Simulation summary

crystal	symmetry	system	theory	result	experiment
EuAuP	P6₃/mmc	-	r²SCAN	largest atomic moment 6.84 μB; magnetisation 1.24 T; size of the spin polarisation at Fermi level 88 %; lead of parallel spins over the best other order 21 meV per magnetic atom	-
vanadium diiodide	Pbcn	-	r²SCAN	volume 31.6 Å³ per atom	-
Cs4Cu2O3	Cc	-	r²SCAN	magnetic moment 0.00 μB per atom	-
KAuO2	I41/a	-	r²SCAN	volume 16.1 Å³ per atom	KAuO2 (Pmmm): volume 15.75 Å³/atom (diffraction)
ScAl3C3	R3m	-	r2SCAN+rVV10	formation energy -0.48 eV per atom	-
Ca₂LuRuO₆	P4₂/n	-	r²SCAN	volume 12.6 Å³ per atom	-
Mn₃Rh₅Sb₂	R3̄m	-	r²SCAN	density 10.08 g/cm³; energy above competing phases 23 meV/atom; cohesive energy 4.70 eV/atom; states at Fermi level 0.30 per eV per atom	-
Be₄AlS₅	I4̄	-	r²SCAN	shear modulus 38 GPa; Young's modulus 100 GPa	-
Zr₃Pd₂Si₃	Cmcm	-	GGA-PBE	magnetic moment 0.00 μB per atom	-
LiBS₂O₈	C2	-	GGA-PBE	density 2.35 g/cm³; energy above competing phases 26 meV/atom; cohesive energy 4.86 eV/atom	-
Rh₃CdPb₂	P6/mmm	-	r²SCAN	volume 20.5 Å³ per atom	-
YNbC₂	P6₃/mmc	ISPIN = 1	r²SCAN	volume 13.5 Å³ per atom	-
TaNi₃	Pmmn	-	r²SCAN	density 12.36 g/cm³; cohesive energy 5.82 eV/atom; states at Fermi level 0.59 per eV per atom	-
Ni₉O₈(O₂)	P3̄m1	-	r2SCAN+U	density 6.55 g/cm³	-
BaMnZnAs₂	I4̄m2	-	r2SCAN linear response	magnon bandwidth by linear response 72 meV; Curie-Weiss temperature by linear response -580 K; magnon speed by linear response 32.0 km/s	-
LiMnTe₂	Pc	-	r²SCAN	magnetic moment 0.00 μB per atom	-
Ba₂ScRuO₆	Fm3̄m	-	HSE	magnetisation 0.00 T	-
β-indium monoselenide	P6₃/mmc	-	rev-vdW-DF2	formation energy -0.48 eV per atom	InSe (R3m): formation enthalpy -118 kJ/mol (at 298 K)
Ni₃MnO₄	Pm3̄m	-	r2SCAN+U	magnetic moment 0.00 μB per atom	-
AgRhS₂	R3̄m	-	GGA-PBE	density 5.79 g/cm³; energy above competing phases -22 meV/atom; cohesive energy 3.96 eV/atom	-
EuB₂O₃F₂	P31m	gap: HSE06, wavelength: 589, thickness: 500	r2SCAN with independent particles and HSE06's gap, where absorption reaches 1 per μm	photon energy at which absorption reaches 1 per μm 5.21 eV	-
LiNbO3-type magnesium metastannate	-	-	HSE	calculated least direct gap 4.36 eV; density 5.73 g/cm³	-
BiMg₂AlSe₅	P3m1	-	a fit to the RPA's screening (on r2SCAN's bands)	inverse range of the screening 1.18 Å⁻¹	-
Pb2TeO5	C2/c	-	r²SCAN	volume 14.8 Å³ per atom	volume 14.66 Å³/atom (diffraction)